Formula & Symmetry & System & observed & Method & Remark & Result \\
\hline
orthorhombic Ag3BiSe4 & Pmm2 & - & - & MACE-MPA-0 (machine-learned potential) & - & atomic volume 29 Å³/atom \\
CuAuLi8 & I41/a & +1% biaxial strain in the (001) plane & - & hybrid DFT (HSE06) & - & atomic volume 16 Å³/atom \\
hexagonal LuAl2Ga6 & P6/mmm & - & - & SevenNet-0 (machine-learned potential) & - & formation energy from the elements -0.2 eV/atom \\
pyrochlore Lu2V2O7 & - & under 2 GPa & Lu2V2O7 (Fd-3m) at ambient pressure: ordered moment = 0.95 μB (powder, for V, 5 K, SQUID saturation moment per V) & hybrid DFT (HSE06) & - & maximum site-projected spin moment 1.000 μB \\
tetragonal CrZn & P4/mmm & - & - & PBEsol+DMFT & not the ground state & maximum PM-phase persistent d-shell moment 0.478 μB; largest instantaneous d-shell moment m_inst 2.061 μB; m*/m_band 1.507 \\
tetragonal LaRuCoSi2 & I-4m2 & - & - & DFT-PBEsol & - & incompressibility 136 GPa \\
cyclododecasulfur (sulfur) & - & +3% (001) biaxial strain, out-of-plane dimension fixed & - & r²SCAN+D3(BJ) & - & electron effective mass m* 1.03 m_0 \\
In4Al3Sb7 & R3m & R3m order with 14% unlike pairs & - & DFT (LDA) & doubtful: the gap is so narrow that the bands may be crossed or inverted & theoretical band-gap energy 0.1 eV \\
rhombohedral ordered In0.75Al0.25P & R-3m & ε_[0001] = +1.5%, uniaxial & - & DFT (r2SCAN) & doubtful & DOS within ~0.2 eV of EF 0.448 states/eV per atom \\
hexagonal SrPdIn & P-62m & - & - & PET-OMat-S (machine-learned potential) & - & Hill shear modulus 20.59 GPa; Young's modulus (Voigt–Reuss–Hill average) 54.51 GPa; second-order elastic constant C11 74.90 GPa; second-order elastic constant C12 35.23 GPa; second-order elastic constant C13 43.98 GPa; second-order elastic constant C33 67.62 GPa \\
tetragonal LuMoO4 & I4_1/amd & - & - & HISS & - & magnetic moment per atom 0.2 μB/atom \\
La2Zr2O7 & C2/m & +1.5% biaxial strain in the (001) plane & - & DFT (r2SCAN) & - & E_strain 3.594 meV/atom; mean in-plane stress σ∥ (positive = tensile) 2.190 GPa \\
rhombohedral Ca4Ni4Si3Ge & R3 & - & - & DFT-PBEsol & - & atomic volume 19 Å³/atom \\
rhombohedral Ag4Sn3Se8 & R-3m & (11-20) in-plane biaxial strain of -0.8% & - & DFT (r2SCAN) & - & out-of-plane strain ε⊥ for the (11-20) orientation 0.841 % \\
tetragonal RuIn3 & P4_2/mnm & - & - & hybrid DFT (HSE06) & - & atomic volume 22 Å³/atom \\
monoclinic Si4GeSSe9 & Cm & - & - & r²SCAN+D3(BJ) & - & theoretical direct gap Eg,dir 0.580 eV \\
cubic Pb2AlNbO6 & Fm-3m & - & - & DFT-PBEsol & - & formation energy from the elements -2.3 eV/atom \\
Ge7C & P-43m & - & - & DFT (LDA) & without LO-TO splitting & maximum zone-center phonon frequency (no LO-TO splitting) 509 1/cm \\
tetragonal Ru5CuGa4 & P4/mmm & - & - & GAM & doubtful: it includes the strain energy of another functional's geometry & formation energy from the elements -0.4 eV/atom \\
tetragonal BaMnAs & P4/nmm & under 4.5 GPa & - & HSEsol & doubtful: it relaxed to a cell whose proportions differ from the given one's by over 8% & magnetic moment per atom 1.3 μB/atom \\
Fe2CoPt3 & Cmmm & at 10 GPa & - & DFT (r2SCAN) & - & DOS within ~0.4 eV of EF 0.622 states/eV per atom; near-EF spin polarization -51.71 %; maximum site-projected spin moment 3.268 μB \\
V2GaC & P63/mmc & +2.4% biaxial strain in the (10-10) plane & - & hybrid DFT (HSE06) & - & atomic volume 12 Å³/atom \\
trigonal WMo2Se4Te2 & P3m1 & ε_[11-20] = +2.4%, uniaxial & - & r²SCAN+D3(BJ) & - & harmonic average of the effective mass of holes over crystal directions 0.796 m_0; E_strain 5.789 meV/atom; stress along the uniaxial loading direction (positive for tension) 3.435 GPa \\
monoclinic Al8N2AsP3Sb2 & C2 & - & - & hybrid DFT (HSE06) & - & theoretical band-gap energy 1.4 eV \\
NbMnRuGa & F-43m & -3% biaxial strain in the (001) plane & - & PBEsol+DMFT & - & theoretical band-gap energy 0.0 eV \\
tetragonal CuCd2AlTe4 & I-42m & - & - & MACE-MPA-0+D3(BJ) (machine-learned potential) & - & incompressibility 47 GPa \\
tetragonal Li3MgRe2Pd18 & I4mm & - & - & DFT-PBEsol & - & formation energy from the elements -0.2 eV/atom \\
orthorhombic ordered Mg0.625Hg0.375 & Cmmm & - & Mg0.625Hg0.375 (hP16 (Mn5Si3 type), P63/mcm): band gap = 0 eV (a metal, no gap) & hybrid DFT (HSE06) & - & theoretical band-gap energy 0.0 eV \\
Cs3TlF4 & R3m & - & - & hybrid DFT (HSE06) & - & theoretical band-gap energy 5.2 eV \\
rhombohedral W7Co6 & R-3m & (10-10) in-plane biaxial strain of +2.4% & - & DFT-PBEsol & - & theoretical band-gap energy 0.0 eV \\
triclinic C14H12Cl6Si2 & P-1 & - & - & rVV10 & doubtful: the cell isn't fully relaxed & harmonic average of the effective mass of holes over crystal directions 5.740 m_0 \\
tetragonal XeCl4 & I4/m & under 4 GPa & - & r²SCAN+D3(BJ) & - & harmonic average of the effective mass of holes over crystal directions 1.238 m_0; second-order elastic constant C11 54.55 GPa; second-order elastic constant C12 14.62 GPa; second-order elastic constant C13 6.86 GPa; second-order elastic constant C33 55.35 GPa \\